DFT results

Within PET-OMat-S+D3(BJ) (machine-learned potential), HfSnS₄ [P-3m1] is found to have a shear modulus (Hill average) of 26.39 GPa, a Young's modulus (Hill average) of 65.25 GPa, an elastic constant C11 of 142.0 GPa, an elastic constant C12 of 37.50 GPa, an elastic constant C13 of 10.76 GPa and an elastic constant C33 of 42.02 GPa.
Within PET-OMat-S (machine-learned potential), ordered NiGe₀.₂₅Si₀.₇₅ [R3] is found to have a shear modulus (Hill average) of 34.66 GPa, a Young's modulus (Hill average) of 97.11 GPa, an elastic constant C11 of 231.2 GPa, an elastic constant C12 of 130.7 GPa, an elastic constant C13 of 136.1 GPa and an elastic constant C33 of 201.9 GPa.
YZn [Pm-3m] (on the lattice of LaZn) was studied in MACE-MPA-0 (machine-learned potential), where its shear modulus (Hill average) equals 21.63 GPa, its Young's modulus (Hill average) equals 52.29 GPa, its elastic constant C11 equals 55.45 GPa, its elastic constant C12 equals 17.14 GPa, its elastic constant C44 equals 23.47 GPa and its Poisson's ratio (Hill average) equals 0.209. Experiment gives unstrained YZn (Pm-3m) a C11 of 99.7 GPa (single crystal, single-crystal measurement), a C12 of 46.5 GPa (single crystal, single-crystal measurement) and a C44 of 47.3 GPa (single crystal, single-crystal measurement).
Ni3GaBi [P-6m2] was studied in MACE-MPA-0 (machine-learned potential), where its shear modulus (Hill average) equals 31.00 GPa, its Young's modulus (Hill average) equals 85.16 GPa, its elastic constant C11 equals 166.8 GPa, its elastic constant C12 equals 108.9 GPa, its elastic constant C13 equals 59.12 GPa and its elastic constant C33 equals 222.0 GPa.